Computed values

[r2SCAN] CoTeY4 (#62): principal EFG component V_zz at the Co site = 5.14 ×10²¹ V/m², EFG asymmetry parameter η at the Co site = 0.88, Co quadrupolar coupling constant C_Q (absolute value) = 52.2 MHz, frequency of the uppermost Co NQR line = 10.3 MHz, principal EFG component V_zz at the Te site = -11.1 ×10²¹ V/m², EFG asymmetry parameter η at the Te site = 0.47
[r2SCAN+rVV10] Cl6LaRbTl2 (#146): avg. Bader vol. (Rb) = 27.6 Å³, avg. Bader vol. (Tl) = 34.3 Å³, avg. Bader vol. (La) = 21.2 Å³, avg. Bader vol. (Cl) = 36.1 Å³
[r2SCAN+rVV10] C10H9BrO5 (P-1): bulk-to-shear modulus ratio = 2.88, longitudinal sound velocity = 3.17 km s⁻¹, shear sound velocity = 1.54 km s⁻¹, Debye sound velocity v_D = 1.73 km s⁻¹, Debye temperature (Θ_D) = 243 K, κ_L,min = 0.77 W/(m K)
[r2SCAN] OsAl (Pm-3m): Re ε_r at 633 nm wavelength = -9.6, optical dielectric constant (imaginary part, 633 nm) = 2.3
[r2SCAN] FrIrO3 (P63/mmc): optical absorption per unit volume of a small spherical particle in water between 400 and 700 nm = 8.9 μm²/μm³, optical absorption per unit volume of a small spherical particle in water between 700 and 1350 nm = 16 μm²/μm³
[r2SCAN] Mn3As7 (Im-3m): nearest-neighbour bond length d(Mn–As) = 2.50 Å
[r2SCAN+U+rVV10] CrI3Rb (#15): C11 = 27.1 GPa, C12 = 9.7 GPa, C13 = 8.9 GPa, C22 = 28.6 GPa, C23 = 7.4 GPa, C33 = 28.8 GPa
[r2SCAN] MgPd5Zn6 (#71): occupation n_4d per Pd atom = 9.6, centroid of the occupied Pd 4d PDOS (E_F = 0) = -3.34 eV, occupation n_3d per Zn atom = 10, centroid of the occupied Zn 3d PDOS (E_F = 0) = -7.56 eV
[r2SCAN] CuGa3Sc2 (#25): formation energy = -0.60 eV/atom
[r2SCAN] B4CuO10Tm2 (#14): nearest-neighbour bond length d(B–O) = 1.41 Å, nearest-neighbour bond length d(Cu–O) = 1.93 Å, nearest-neighbour bond length d(Tm–O) = 2.17 Å
[r2SCAN] MnPdAs (P-62m): principal EFG component V_zz at the Mn site = 1.25 ×10²¹ V/m², EFG asymmetry parameter η at the Mn site = 0.88, Mn quadrupolar coupling constant C_Q (absolute value) = 9.97 MHz, frequency of the uppermost Mn NQR line = 2.69 MHz
[HSE06] C7H16AgB11N4 (#2): computed bandgap energy = 5.98 eV
[r2SCAN] Ge4NbPt3Y2 (#115): PDOS(E_F) of yttrium 4d orbitals per eV per atom of Y = 0.35, PDOS(E_F) of niobium 4d orbitals per eV per atom of Nb = 1.12, PDOS(E_F) of platinum 5d orbitals per eV per atom of Pt = 0.23, PDOS(E_F) of germanium 4s orbitals per eV per atom of Ge = 0.051, PDOS(E_F) of germanium 4p orbitals per eV per atom of Ge = 0.17
[r2SCAN] CeP2Pt4 (#62): volume per atom = 17.1 Å³ per atom; vs observed: volume = 16.82 Å³/atom (295 K, diffraction)
[HSE06] C4H6N4O7 (#2): computed bandgap energy = 3.46 eV
[r2SCAN] Al2Hf2Pt (#127): Re ε_r at 633 nm wavelength = 8.9, optical dielectric constant (imaginary part, 633 nm) = 23
[r2SCAN] YbIr2 (Fd-3m): C11 = 292 GPa, C12 = 162 GPa, C44 = 99.0 GPa
[r2SCAN] IrNiSi4Y2 (#38): avg. Bader vol. (Y) = 14.9 Å³, avg. Bader vol. (Ni) = 15.4 Å³, avg. Bader vol. (Ir) = 25.5 Å³, avg. Bader vol. (Si) = 16.4 Å³
[r2SCAN+rVV10] C4H16ClI5N8S4 (#14): principal EFG component V_zz at the Cl site = -4.22 ×10²¹ V/m², EFG asymmetry parameter η at the Cl site = 0.05, Cl quadrupolar coupling constant C_Q (absolute value) = 8.33 MHz, frequency of the uppermost Cl NQR line = 4.17 MHz
[r2SCAN] La2MgAg3Zn4 (P-4m2): formation energy = -0.25 eV/atom
[r2SCAN+rVV10] LaNaS4U (#74): magnetic moment = 0.29 μB/atom
[r2SCAN] full-Heusler HfInPd2: avg. Bader vol. (Pd) = 19.7 Å³, avg. Bader vol. (Hf) = 13.6 Å³, avg. Bader vol. (In) = 17.1 Å³
[r2SCAN+rVV10] Cd2Cl6Zn (#15): volume per atom = 25.0 Å³ per atom
[r2SCAN] NaO8Se2Tm (#2) (remark: 4f levels left out): distance to the convex hull = 0.0 meV per atom, crystal density = 5.09 g/cc
[r2SCAN+U] AgF3Ni (#167): distance to the convex hull = 0.0 meV per atom, crystal density = 6.10 g/cc
[r2SCAN] La2Am (R-3m): CIE L* = 84, color coordinate a* = -1, CIELAB b* (+ yellow, − blue) = 1, CIELAB chroma = 1
[r2SCAN] Cr2GeV (#40): local magnetic moment on V = -0.69 μ_B
[r2SCAN] Pt7V (#139): C11 = 346 GPa, C12 = 230 GPa, C13 = 209 GPa, C33 = 347 GPa, C44 = 97.4 GPa, C66 = 121 GPa
[r2SCAN] Al2GaGe2IrSc3 (#38): Fermi-level DOS including spin-orbit effects = 0.27 per eV per atom
[r2SCAN shifted to the HSE06 gap] CeLi2O3 (#65): long-wavelength limit of the optical refractive index n_∞ = 1.93, high-frequency relative permittivity = 3.73, 589 nm refractive index = 1.98, birefringence in the long-wavelength limit = 0.204, Δn at 589 nm = 0.225, V_d = 26
[r2SCAN] Ir4La2ScSi3 (#115): Sc quadrupolar coupling constant C_Q (absolute value) = 12.5 MHz, frequency of the uppermost Sc NQR line = 2.67 MHz
[r2SCAN] AlIrMnTa (#216): electron effective mass for density of states calculations = 0.61 m0, effective density of states for electrons at room temperature = 1.2e+19 per cm³, ΔE to next CB = 0.66 eV, hole effective mass m_p* = 0.67 m0, m*_DOS,h = 1.3 m0, effective valence band density of states (300 K) = 3.7e+19 per cm³